DFT results

CuAlS2 (P1)
functional: r2SCAN
median energy of the optical transitions: 6.523 eV
energy relative to the I-42d order: 60.20 meV/atom

tetragonal Au₄Li₄Ge (I4/mmm, tetragonal)
functional: r2SCAN+SOC
volume: 16.1 Å³ per atom

tetragonal Ag₂GaBSe₄ (I4̄2m, tetragonal)
functional: r2SCAN
remark: doubtful: it includes the strain energy of another functional's geometry
energy relative to the I-4 order: 67.03 meV/atom

rhombohedral bismuth(III) telluride (Bi₂Te₃) (R3̄m, rhombohedral), at 2 GPa
functional: r2SCAN
volume: 32.3 Å³ per atom
measured: Bi2Te3 (R-3m) at ambient pressure: volume = 33.95 Å³/atom (diffraction)